Computed values

Ir1 Te4 V1 (Cm) / r²SCAN+rVV10 / electric field gradient (EFG) V<sub>zz</sub> at iridium nuclei 5.82 ×10²¹ V/m² / asymmetry parameter η of the Ir EFG tensor 0.20 / magnitude of the Ir quadrupole coupling constant 115 MHz / frequency of the uppermost Ir NQR line 57.8 MHz
α-MnSe (Fm-3m) / r²SCAN / Néel transition temperature 128 K / magnetic ordering temperature in the mean-field approximation 184 K / Curie-Weiss temperature θ<sub>CW</sub> -335 K / total magnon bandwidth W<sub>mag</sub> 20 meV / maximum magnon velocity v<sub>max</sub> 11 km/s [lab value: Néel temperature 130 K (roughly, in a sample partly turned to the NiAs type, by neutron diffraction), Curie-Weiss temperature -361 K (α, magnetic susceptibility)]
Au1 Ir1 O8 S2 (C2/m) / r²SCAN / electric field gradient (EFG) V<sub>zz</sub> at gold nuclei -20.9 ×10²¹ V/m² / asymmetry parameter η of the Au EFG tensor 0.35 / magnitude of the Au quadrupole coupling constant 276 MHz / frequency of the uppermost Au NQR line 141 MHz / electric field gradient (EFG) V<sub>zz</sub> at iridium nuclei 6.48 ×10²¹ V/m² / asymmetry parameter η of the Ir EFG tensor 0.10
Lu1 Nb1 O4 (C2/m), temp. 300 K / r²SCAN / median MFP of heat-carrying phonons 11 nm / median group velocity of heat-carrying phonons 2.8 km/s / thermal-conductivity-weighted median phonon lifetime 3.4 ps
Ba1 Pt1 Rh1 (Imma) / r²SCAN / electric field gradient (EFG) V<sub>zz</sub> at platinum nuclei -29.1 ×10²¹ V/m² / asymmetry parameter η of the Pt EFG tensor 0.10
Cr1 Cu6 O8 (Pm-3), temp. 600 K / r²SCAN+U / phonon frequency below which 50% of the heat is carried 65 cm^-1 / phonon frequency below which 90% of the heat is carried 192 cm^-1
Ag1 Ca1 La1 Y1 (P4mm) / r²SCAN / magnitude of the La quadrupole coupling constant 29.1 MHz / frequency of the uppermost La NQR line 6.13 MHz / electric field gradient (EFG) V<sub>zz</sub> at yttrium nuclei 2.90 ×10²¹ V/m² / asymmetry parameter η of the Y EFG tensor 0.12 / electric field gradient (EFG) V<sub>zz</sub> at silver nuclei -1.10 ×10²¹ V/m² / asymmetry parameter η of the Ag EFG tensor 0.26
Bi1 Cr2 O8 Ta1 (Cmmm) / r²SCAN+SOC / magnetocrystalline anisotropy energy per unit volume 0.067 MJ/m³ / magneto-crystalline anisotropy energy E<sub>MCA</sub> 0.029 meV per magnetic atom
Ag1 Ir1 La3 (P-1) / r²SCAN / electric field gradient (EFG) V<sub>zz</sub> at iridium nuclei -23.6 ×10²¹ V/m² / asymmetry parameter η of the Ir EFG tensor 0.66 / magnitude of the Ir quadrupole coupling constant 465 MHz / frequency of the uppermost Ir NQR line 249 MHz
Al1 Au1 C2 Mn4 (P-6m2) / r²SCAN / electric field gradient (EFG) V<sub>zz</sub> at gold nuclei -16.3 ×10²¹ V/m² / asymmetry parameter η of the Au EFG tensor 0.00 / magnitude of the Au quadrupole coupling constant 216 MHz / frequency of the uppermost Au NQR line 108 MHz
Cr2 Li1 N3 (Cmcm) / r²SCAN+SOC / magnetocrystalline anisotropy energy per unit volume 0.062 MJ/m³ / magneto-crystalline anisotropy energy E<sub>MCA</sub> 0.012 meV per magnetic atom
La1 Ni1 Pt1 (P-6m2) / r²SCAN+SOC / orbital magnetic moment of nickel with spins along c 0.077 μB / orbital magnetic moment of platinum with spins along c 0.055 μB / orbital moment of Ni for a-axis magnetisation 0.018 μB / orbital moment of Pt for a-axis magnetisation 0.025 μB